MACE-MPA-0 (machine-learned potential) predicts that GaP (No. 166) (-0.75% biaxial strain parallel to (0001)) has a volume of 20 Å^3/atom. Experiment gives unstrained GaP (F-43m) a volume of 20.24 Å³/atom (diffraction).

SevenNet-0 (machine-learned potential) predicts that NaLaZr2O6 (No. 121) (+1.5% biaxial strain parallel to (001)) has a volume of 14 Å^3/atom.

r²SCAN+SOC gives TiO2 (No. 137) a volume of 10 Å^3/atom. Measurements on TiO2 (P42/mnm) find a volume of 10.39 Å³/atom (diffraction).

DFT (PBE) gives Al6ScInN8 (No. 166) (+2% biaxial strain parallel to (0001)) a volume of 10 Å^3/atom.

DFT (PBE) predicts that Ba2ZrVS6 (P-3m1) has a volume of 24 Å^3/atom.

GFN1-xTB (tight binding) predicts that spinel ZnGa2O4 (Fd-3m) (+2% uniaxial strain along [111]) has a volume of 12 Å^3/atom.

DFT (PBEsol) predicts that MgZn5O6 (P3m1) (+3% biaxial strain in the (10-10) plane) has a volume of 12 Å^3/atom.

DFT-LDA gives Ni2CuSn (Fm-3m) a volume of 12 Å^3/atom. In the lab, it shows a volume of 13.05 Å³/atom (diffraction).

DFT (PBE) predicts that wurtzite AlAs has a volume of 24 Å^3/atom. In experiments on AlAs (F-43m), the volume is 22.67 Å³/atom (diffraction).

MACE-MPA-0 (machine-learned potential) predicts that Cd6TeS3Se2 (No. 8) (+1% biaxial strain parallel to (001)) has a volume of 29 Å^3/atom.

DFT (PBEsol) gives Ag3Au2InSn2 (No. 6) a volume of 20 Å^3/atom.

WC predicts that delta-WN has a volume of 10 Å^3/atom. When it is measured, the volume is 10.23 Å³/atom (diffraction).